With DFT (r2SCAN), we obtain for a 2D form of tin sulfide SnS2 (isotropic in-plane strain of +1.5%) an effective mass of electrons of 0.39 m0. With DFT (PBEsol), we obtain for intermetallic IrCu2 in I4/mmm, #139 a calculated bandgap of 0.00 eV. With DFT (PBE), we obtain for Ta5TiC6 in C2/m (-2.4% biaxial strain in the (001) plane) a DOS within ~0.4 eV of E_F of 0.298 states/eV per atom. With hybrid DFT (HSE06), we obtain for SnSi3 in R3m a calculated minimum direct band gap of 0.974 eV. With B3LYP, we obtain for Ge2SiN4 in Cc a calculated minimum direct band gap of 4.466 eV. Calculations on L12 PdCu3 ((001)-plane biaxial strain: +2%, cell clamped out of plane) with PET-OMat-S (machine-learned potential) (remark: without LO-TO splitting) yield a highest-frequency Γ mode without LO–TO splitting of 214 cm^-1. Calculations on the potassium fluoride KF in Fm-3m, #225 (P = 10 GPa) with rSCAN (remark: doubtful) yield a hole effective mass m_h* harmonically averaged over directions of 2.648 m0. Calculations on TiSi2C3 in I-4m2, #119 (-1% equibiaxial strain in (001)) with DFT (LDA) yield a total energy per atom referenced to zero strain of 2.675 meV per atom and an average in-plane normal stress (+ tensile, − compressive) of -3.617 GPa. With Stillinger-Weber (force field), we obtain for ordered Zn0.75Cd0.25Te in P-43m, #215 an incompressibility of 54 GPa. Calculations on the tantalum platinum selenide TaPtSe4 in P2/m, #10 (P = 2 GPa) with PBE+D3(BJ) yield a V/N of 20.8 Å3/atom. With DFT (PBE), we obtain for rutile TaO2 ([001], [100] shear strain component = +0.75%) a calculated bandgap of 0.00 eV. Experiment gives TaO2 (P42/mnm) a band gap of 0.3 eV (film, spectroscopic ellipsometry). With DFT (PBEsol), we obtain for TaPO in P21/c (remark: doubtful: it relaxed to a cell whose proportions differ from the given one's by over 8%) a DOS within ~0.4 eV of E_F of 0.381 states/eV per atom. Calculations on intermetallic NbWAl in P-6m2, #187 with DFT (r2SCAN) yield a V/N of 16.7 Å3/atom. With DFT (LDA), we obtain for SbScSeTe2 in R3m, #160 an incompressibility of 46 GPa. Calculations on the lanthanum yttrium aluminum oxide La2YAl3O9 in Cmmm, #65 (+1.6% equibiaxial strain in (001)) with optB88-vdW yield a calculated bandgap of 3.03 eV. Calculations on intermetallic Ni3Au2Cd3 in Pmmm, #47 with DFT (PBE) yield an incompressibility of 118 GPa. With PBE+D3(BJ), we obtain for the bismuth selenide BiSe in P6_3/mmc, #194 a DOS within ~0.2 eV of E_F of 0.513 states/eV per atom, a Fermi-surface average of v_F of 8.108 10⁵ m/s and a ΔE (vs. P-3m1 phase) of 154.7 meV per atom. Calculations on Ga6NSb5 in Cm, #8 with DFT (r2SCAN) yield a crystal density of 5.670 g/cm3, a mean nearest-neighbour distance of 2.415 Å, a lattice constant a of 15.52 Å, a unit-cell edge length b of 4.165 Å, a c-axis lattice parameter of 9.833 Å and a lattice angle β of the conventional cell of 106.4 degrees. With DFT (LDA), we obtain for the strontium calcium hafnium oxide SrCaHf2O6 in I-42m, #121 an enthalpy of formation of -3.68 eV atom⁻¹. With DFT (PBE), we obtain for TiWRu2 in P4/mmm a V/N of 14.8 Å3/atom. Calculations on face-centered cubic Au with DFT (PBE) yield a V/N of 18.2 Å3/atom. Measurements on it find a volume of 16.88 Å³/atom (293 K, diffraction). Calculations on BiNb2SbS4 in P-3m1, #164 with DFT (PBE) yield a V/N of 21.6 Å3/atom. With DFT (PBE), we obtain for Cd3ZnS3Se in P3m1, #156 a V/N of 25.5 Å3/atom. With CHGNet 0.3.0 (machine-learned potential), we obtain for the barium silver tin sulfide BaAg2SnS4 in I222, #23 a V/N of 25.9 Å3/atom. In experiments on it, the volume is 24.78 Å³/atom (diffraction).